cubic perovskite cesium lead chloride | PET-OMAD-S (machine-learned potential) | average volume per atom 35.4 Å3/atom; vs observed: volume = 35.22 Å³/atom (diffraction)
WMoMgCdO$_8$ in P2, no. 3 | LDA | conduction-band effective mass 1.97 m_0